Calculated properties

bismuth oxyselenide (space group I4/mmm, tetragonal) by GGA-PBEsol → a 3.874 Å, cell length c 12.15 Å, density 9.635 g/cm^3, average nearest-neighbor distance 2.504 Å, shortest Se nearest-neighbour distance 3.261 Å, d_max from Se to its first coordination shell 3.874 Å [lab value: a = 3.891, c = 12.213 Å (diffraction)]
HfN3Ti2 (space group Immm, orthorhombic) by HSE → cell volume per atom 10.2 Å3/atom
Co2MgTa (space group P4/mmm, tetragonal), biaxially strained by -0.8% in the (001) plane by HISS → magnetic moment per atom 0.56 μ_B/atom
AgAl3FeMn (space group I4/mmm, tetragonal) by PET-OMat-S (machine-learned potential) → polycrystalline transverse sound velocity 2.888 km/s, Debye temperature Θ_D from the average sound velocity 400.3 K
Ga5In2P7 (space group R3m, rhombohedral) by TM → calculated bandgap 1.18 eV
NaPSe2 (space group R3m, rhombohedral) by GGA-PBEsol → compression modulus 49 GPa
SrPtP2 (space group P2/m) by r²SCAN → Debye temperature Θ_D from the average sound velocity 296.5 K
CaCdSi (space group P63/mmc) by r²SCAN → lowest q = 0 optical phonon frequency ν_opt (minus sign if imaginary) -74.64 1/cm
boron monoselenide (space group Fm-3m, cubic) by RPA@r2SCAN → ΔE relative to R-3m 1189 meV atom⁻¹
tin oxalate (space group C2/c, monoclinic) by r2SCAN+rVV10 → a 10.26 Å, lattice parameter b 5.425 Å, density 3.680 g/cm^3, average nearest-neighbor distance 1.391 Å, conventional unit cell angle β 124.8 deg [lab value: a = 10.35, b = 5.49, c = 8.21 Å (powder X-ray diffraction, on the paper's own axes)]
Ga2SSi (space group I-42d, tetragonal) by r2SCAN-L → cell volume per atom 21.6 Å3/atom
BCo3Ti (space group Pm-3m, cubic) by BEEF-vdW (remark: without LO-TO splitting) → highest-frequency Γ mode without LO–TO splitting 727 1/cm